r2SCAN gives SrPbF<sub>6</sub> (strontium hexafluoroplumbate) (Fm-3m) (fixed SrThF<sub>6</sub> cell) a lowest optical phonon at the zone centre (negative if imaginary) of 77.24 cm⁻¹, a mean electronic relative permittivity of 1.851, a long-wavelength refractive index (mean over directions) of 1.361 and a birefringence (extraordinary less ordinary index) of 0.000. SevenNet-l3i5 (machine-learned potential) gives CsNaPtH<sub>2</sub> (R3m) (remark: doubtful: it relaxed to a cell whose proportions differ from the given one's by over 8%) a lowest optical phonon at the zone centre (negative if imaginary) of -38.94 cm⁻¹. N12 gives MgZn<sub>5</sub>Te<sub>6</sub> (P3m1) (remark: doubtful) a mean electronic relative permittivity of 7.887 and a long-wavelength refractive index (mean over directions) of 2.808. SevenNet-l3i5 (machine-learned potential) predicts that LiO<sub>2</sub>Cl (Cmcm) (remark: without LO-TO splitting) has a top optical phonon of 809 cm⁻¹. PBEsol predicts that ordered Sc<sub>0.8</sub>Ga<sub>0.2</sub>N (Immm) has an energy of formation of -1.67 eV per atom. HISS gives Ba2SrSc (P4mm) a calculated band gap of 0.00 eV. PBEsol gives V3W5 (Im-3m) a lowest optical phonon at the zone centre (negative if imaginary) of 148.1 cm⁻¹, an electron-phonon coupling constant λ of 0.206 and an electrons' mean free path at 300 K of 19.21 nm. LDA predicts that trigonal barium disilicide ((10-10) biaxial strain, ε = +1.5%) has a volume of 24.5 Å³ per atom. Measurements on unstrained BaSi2 (P-3m1) find a volume of 25.20 Å³/atom (diffraction). r²SCAN+rVV10 predicts that TaIr<sub>2</sub> (P2/m) has a density of states within about 0.4 eV of the Fermi level of 0.455 states/eV per atom. PET-MAD-S 1.6+D3(BJ) (machine-learned potential) predicts that NaAsTe2 (R3m) (remark: without LO-TO splitting) has a top optical phonon of 214 cm⁻¹. MS1 predicts that CaNbSbO6 (Cm) (remark: doubtful: it includes the strain energy of another functional's geometry) has an energy of formation of -2.43 eV per atom. r2SCAN gives TaAlPt<sub>3</sub> (Cmcm) a volume of 15.7 Å³ per atom.